DFT results

PBEsol gives orthorhombic titanium palladium silicide TiPdSi2 (space group No. 26) an electronic density of states near the Fermi level (within about 0.2 eV) of 0.432 states/eV per atom.
revPBE gives a neutral germanium vacancy (V_{Ge}) (site 1 of 3) in trigonal Si2CGe (space group No. 156) (vs. pure elements, 36 atoms/cell) (remark: doubtful: it includes the strain energy of another functional's geometry) an E_form of -0.8 eV.
optB88-vdW predicts that a 2D sheet of monoclinic Ta3S5Te (space group No. 8) (1L) has a calculated Eg of 0.0 eV.
MACE-MPA-0 (machine-learned potential) predicts that a beta-silicon nitride(0001) slab (7.3 Å thick film) has a specific surface energy of 2.7 J m⁻². Experimentally, Si3N4 (phase not stated) has a mean surface energy of 1.8 J/m² (clean powder surface).
PET-OMAD-S (machine-learned potential) gives a neutral Cd interstitial in Cd2HgTe3 (space group I-4m2) (30-atom cell, from the pure elements) an E_form of 0.8 eV.
r2SCAN gives trigonal WPN (space group No. 156) a bulk modulus of 259 GPa.
rev-vdW-DF2 gives the (11-20) surface of TaW2N3 (space group P-6m2) (4.4 Å film) an electronic density of states near the Fermi level (within about 0.2 eV) of 0.716 states/eV per atom.
r2SCAN predicts that a rhombohedral TlBiSeTe(11-20) slab (space group No. 160) (4.4 Å thick film) has a valence band maximum below the vacuum level of 4.9 eV.
MACE-MPA-0 (machine-learned potential) gives orthorhombic Ti2SiGe (space group No. 31) a volume per atom of 15 Å3/atom.
PBE gives a sheet of MnTiI6 (space group R3) (2 layers) a maximum local spin moment of 4.690 μ_B.
HSE06@PBE predicts that a 2D sheet of Zr4N4Cl3I has a calculated Eg of 3.1 eV.
PBE gives a rhombohedral In5PAs2Sb2(11-20) slab (space group No. 160) (6.7 Å thick film) an electron affinity (EA) of 4.3 eV.
MACE-MPA-0+D3(BJ) (machine-learned potential) gives substitutional tellurium on the sulfur site (Te_{S}) in rhombohedral In2SeS (space group No. 160) (1/7 substitution) a substitution energy of 0.6 eV.
SevenNet-l3i5 (machine-learned potential) gives tetragonal CaFe2PAs (space group No. 107) a bulk modulus of 87 GPa.
PET-MAD-S 1.6+D3(BJ) (machine-learned potential) predicts that 3C-silicon carbide has a volume per atom of 10 Å3/atom. As measured, it has a volume of 10.35 Å³/atom (diffraction).
LDA gives a CuPt-ordered InGaSb2(11-20) slab (4.4 Å thick film) a calculated Eg of 1.0 eV. Experimentally, bulk Ga0.5In0.5Sb (alloy, F-43m) has a band gap of 0.34 eV.
PBE gives substitutional manganese on the iron site (Mn_{Fe}) in ferroselite (iron diselenide) (1/8 substitution) a calculated occupied-unoccupied gap of 0.140 eV.
PBEsol predicts that a neutral iodine vacancy (V_{I}) in a sheet of BaBrI (36-atom supercell) (remark: doubtful) has a valence band maximum below the vacuum level of 3.7 eV.
optB88-vdW predicts that tetragonal Cs3KLi2La2Cl12 (space group No. 115) (remark: doubtful) has an electron band mass of 7.78 m_e.
PBE gives substitutional cobalt on the manganese site (Co_{Mn}) in hexagonal MnB2 (manganese diboride) (space group No. 191) (1/8 substitution) an electronic density of states near the Fermi level (within about 0.4 eV) of 0.304 states/eV per atom, a spin polarization P close to the Fermi level of 28.67 %, a M_tot per cell of 2.01 μ_B and a maximum local spin moment of 2.482 μ_B.
PBE predicts that a neutral Ta-on-W antisite in TaWTe4 (space group P-6m2) (24-atom cell, from the pure elements) (remark: doubtful: it includes the strain energy of another functional's geometry) has an E_form of -0.9 eV.
PBEsol gives substitutional nitrogen on the sulfur site (N_{S}) (site 1 of 2) in tetragonal Pb4S3Se (space group No. 123) (1/12 substitution) a substitution energy of 3.3 eV.
r2SCAN gives substitutional lanthanum on the calcium site (La_{Ca}) in cubic CaF2 (calcium fluoride) (space group No. 225) (1/8 substitution) (remark: doubtful) a M_tot per cell of 1 μ_B and a maximum local spin moment of 0.187 μ_B.
LDA predicts that trigonal gold gallium telluride AuGaTe2 (space group No. 156) has an electronic density of states near the Fermi level (within about 0.2 eV) of 0.366 states/eV per atom.
PET-OMat-S (machine-learned potential) gives In5P2AsSb2 (space group Cm) (remark: without LO-TO splitting) a highest phonon wavenumber at q = 0 (without LO–TO splitting) of 294 1/cm.
PW91 gives Heusler FeCo2In a total magnetic moment per atom of 1.3 μB/atom.
PBE predicts that a δ1-molybdenum mononitride(11-20) slab (5.7 Å thick film) has a mean NN distance of 2.089 Å, a geometric slab thickness excluding atomic radii of 4.154 Å and a closest atom–atom distance of 2.058 Å.
PBE gives monoclinic Pt2Ni2Ga3Al3 intermetallic (space group No. 6) an enthalpy of formation of -0.6 eV/atom.
PBEsol predicts that a monoclinic ruthenium palladium silicide RuPdSi2(001) slab (space group No. 4) (14.2 Å thick film) has a WF of 4.7 eV.
PET-MAD-S 1.6+D3(BJ) (machine-learned potential) gives zinc-blende BP (space group F-43m) a volume per atom of 12 Å3/atom. Experiment gives BP (F-43m) a volume of 11.77 Å³/atom (diffraction).
vdW-DF-cx predicts that the (010) surface of monoclinic ZrO2 (space group P21/c) (10.4 Å film) has an electron affinity (EA) of 1.2 eV. When ZrO2 (phase not stated) is measured, the electron affinity is 2.5 eV.
PBEsol gives monoclinic iron aluminum boride FeAl2B6 (space group No. 12) an electronic density of states near the Fermi level (within about 0.4 eV) of 0.260 states/eV per atom, a spin polarization P close to the Fermi level of -19.94 % and a maximum local spin moment of 1.984 μ_B.